Hf3Be (P6_3/mmc) by r²SCAN => calculated band-gap energy 0.00 eV
B11 TiAg, (001) plane strained biaxially by +1.5% by r²SCAN => calculated band-gap energy 0.00 eV
brucite (MgH2O2) by PBE0@PBE => calculated band-gap energy 7.29 eV
BeCu2S2 (I4/mmm) by r²SCAN => calculated band-gap energy 0.00 eV
Sc2InN3 (P-3m1) by GW (G₀W₀@PBE) => calculated band-gap energy 2.04 eV
YNiSb (F-43m), pressure: 1.5 GPa by BLYP => calculated band-gap energy 0.30 eV
alpha-GeTe (R3m), -1.2% biaxial strain in the (0001) plane by LDA => calculated band-gap energy 0.22 eV; vs measured: unstrained GeTe (R3m): optical gap = 0.5 eV
TiSi2C3 (I-4m2) by GGA-PBE => calculated band-gap energy 0.85 eV
anatase TiO2 (I4_1/amd) by GW (G₀W₀@PBE) => calculated band-gap energy 3.58 eV; vs measured: band gap = 3.2 eV (anatase)
CuAu-ordered GaAlAs2 (P-4m2), -2.4% uniaxial strain along [001] by HSE06@PBE => calculated band-gap energy 1.68 eV
α-Zr by WC => calculated band-gap energy 0.00 eV; vs measured: band gap = 0 eV (hexagonal, a metal, no gap)
MgCNi3 (Pm-3m), (001) plane strained biaxially by -1.2% by PW91 => calculated band-gap energy 0.00 eV; vs measured: unstrained MgCNi3 (Pm-3m): band gap = 0 eV (a metal, no gap)
Mg6Sb3As (Cm) by GGA-PBEsol => calculated band-gap energy 0.19 eV
B1 LaS, (001) plane strained biaxially by +2% by rev-vdW-DF2 => calculated band-gap energy 0.00 eV; vs measured: unstrained LaS (Fm-3m): band gap = 0 eV (a metal, no gap)
antifluorite K2Te by GGA-PBEsol => calculated band-gap energy 2.17 eV
ScAgSe2 (P-3m1), (0001) plane strained biaxially by -0.75% by B3LYP => calculated band-gap energy 1.62 eV
InP, (001) plane strained biaxially by -1% by PBE0@PBE => calculated band-gap energy 2.00 eV; vs measured: unstrained InP (cubic, F-43m): band gap = 1.34 eV (293 K)
MgZnO2 (P3m1), (0001) plane strained biaxially by +2% by HSE06@PBE => calculated band-gap energy 3.57 eV; vs measured: Mg0.5Zn0.5O (alloy): band gap = 4.5 eV (film)
Mg3ZnO4 (Pm-3m) by PBE0@PBE => calculated band-gap energy 4.95 eV
NaP3 (R-3m) by LDA+SOC => calculated band-gap energy 0.75 eV
cristobalite-like GeSe2 (I-42d) by GW (G₀W₀@PBE) => calculated band-gap energy 2.37 eV; vs measured: GeSe2 (amorphous, glass): optical gap = 2.24 eV (approximate)
GaAl2P3 (I-4m2), under uniaxial strain of +0.8% in the [001] direction by PBE0@PBE (remark: doubtful: the k-mesh, or the interpolation on it, may be too coarse) => calculated band-gap energy 2.88 eV
Be2SeS (P-4m2), 2/2 superlattice by HSE06@PBE => calculated band-gap energy 3.56 eV
cristobalite-type BAsO4, pressure: 9 GPa by r²SCAN => calculated band-gap energy 5.48 eV